Calculated properties

* MgGa2GeN4 (space group I-42m), -1.5% axial strain in the [001] direction: GGA-PBEsol theoretical energy gap 2.09 eV
* VTaNbC3 (space group C2): HSE12s theoretical energy gap 0.00 eV
* ZnSnP2 (space group P-4m2), ε_biax = -2% in the (001) plane: HSEsol theoretical energy gap 1.27 eV; vs experiment: ZnSnP2 (chalcopyrite, I-42d): band gap = 1.45 eV (300 K, direct, undoped)
* In4GaAsSb4 (space group Imm2), ε_biax = +2.4% in the (001) plane: HSE theoretical energy gap 0.00 eV
* zinc-blende AlP (space group F-43m), +3.6% uniaxial strain along [111]: HLE17 theoretical energy gap 2.67 eV; vs experiment: unstrained AlP (F-43m): band gap = 2.5 eV (0 K)
* Na2PbBr4 (space group Cmmm): HISS+SOC theoretical energy gap 3.83 eV
* Hf2ReS3Te3 (space group P3m1): rVV10 theoretical energy gap 0.00 eV
* kesterite CuAgZnSnS4: r²SCAN theoretical energy gap 0.34 eV; vs experiment: CuAgZnSnS4 (I-4): band gap = 1.57 eV (film, reflectance)
* GaAlN2 (space group R-3m), at 3 GPa: CAM-B3LYP theoretical energy gap 6.90 eV
* La3Hf2ScGa6 (space group Cmmm): GGA-PBEsol (remark: doubtful: it relaxed to a cell whose proportions differ from the given one's by over 8%) theoretical energy gap 0.00 eV
* RuIr3 (space group Pm-3m): HSE theoretical energy gap 0.00 eV
* Ag2Cu2TiTe4 (space group I-42m), ε_biax = +0.75% in the (001) plane: r²SCAN0 theoretical energy gap 2.44 eV